First-principles data

Crystal, Symmetry, Case, Method, Remark, Result, experiment
Nb5Al2C2N, R-3m, -, r2SCAN, -, mean atomic volume 14 Å^3/atom, -
Pb2SiC, R3m, -, PET-OMAD-S (machine-learned potential), -, mean atomic volume 21 Å^3/atom, -
Zr-Pd-In compound Zr4Pd5In, #123, -, AM05, -, calculated band-gap energy 0.0 eV, -
Ag1 Ge1 Li1 Te4 Zn1, #82, -, PET-OMAD-S (machine-learned potential), -, elastic tensor component C44 19.68 GPa; Poisson's ratio (Hill) 0.315; longitudinal sound velocity vl (polycrystalline) 3.277 km/s; polycrystalline shear wave velocity 1.702 km/s; Debye temperature from elastic constants 184.3 K, -
copper bismuth telluride Cu3BiTe4, #215, -, WC, -, calculated band-gap energy 0.0 eV, -
sodium copper iodide NaCuI6, #2, in the unit cell of NaAuI6, r2SCAN, -, calculated smallest valence-to-conduction band gap at the same k-point 0.490 eV, -
PbCu2O3, Pmmn, -, r2SCAN, -, E_f -0.8 eV/atom, -
Sc-Ni-Ag compound Sc5NiAg4, #123, -, PBEsol, -, calculated band-gap energy 0.0 eV, -
Sr2MnWO6, P21/c, +0.8% biaxial strain in the (100) plane, PBEsol0, not the ground state, maximum site-projected spin moment 4.409 Bohr magnetons, "unstrained Sr2MnWO6 (P21/c): ordered moment = 4.54 μB (for Mn, 2.4 K, neutron powder diffraction)"
tin titanium platinum selenide SnTiPtSe6, #162, -, MS-PBEl, -, N(E) within ~0.4 eV of EF 0.219 states/eV per atom, -
Ta-Ni-Ga compound TaNi6Ga, #123, -, LDA, doubtful: it includes the strain energy of another functional's geometry, E_f -0.4 eV/atom, -
Ag6Si2O7, P2/c, -, GW (G0W0@PBEsol), doubtful: the cell may not be fully relaxed, calculated band-gap energy 1.1 eV, -
BaTa7O9, P4/mmm, -, HSE06, -, N(E) within ~0.4 eV of EF 0.138 states/eV per atom, -
orthorhombic Sb2Se3, Pnma, -, HSE06, -, calculated band-gap energy 1.4 eV, band gap = 1.2 eV (300 K)
Mo2 N2 Si1 Ti1, #99, -, BEEF-vdW, -, N(E) within ~0.2 eV of EF 0.917 states/eV per atom, -
ordered Pb2NBr0.5I0.5, #166, -, PBEsol, -, mean atomic volume 24 Å^3/atom, -
Ta-Au compound TaAu3, #139, -, HSE06, -, E_f 0.0 eV/atom, -
Li4Pb2S5O, Cm, -, SevenNet-0 (machine-learned potential), -, lowest zone-centre optic mode frequency (negative when imaginary) 29.39 1/cm, -
V-Cr compound V2Cr3, #139, -1% isotropic strain within the (001) plane, r2SCAN, -, N(E) within ~0.2 eV of EF 0.633 states/eV per atom; E_strained − E_unstrained 3.975 meV per atom; ⟨σ∥⟩ (tension positive) -5.235 GPa, -
Ag-Al compound Ag7Al, #69, -, AM05, -, N(E) within ~0.2 eV of EF 0.286 states/eV per atom, -
magnesium phosphide Mg7P3, #186, -, PET-OMat-S (machine-learned potential), -, bulk modulus B0 47 GPa, -
tin platinum sulfide SnPtS4, #13, -, r2SCAN, -, mean atomic volume 22 Å^3/atom, -
Ta-Ir-Ni compound Ta2IrNi8, #12, +1.5% isotropic strain within the (001) plane, HSE06, -, calculated band-gap energy 0.0 eV, -
manganese nickel bismuth sulfide MnNi2Bi3S6, #12, -, MACE-MPA-0 (machine-learned potential), without LO-TO splitting, highest phonon wavenumber at q = 0 (without LO–TO splitting) 265 1/cm, -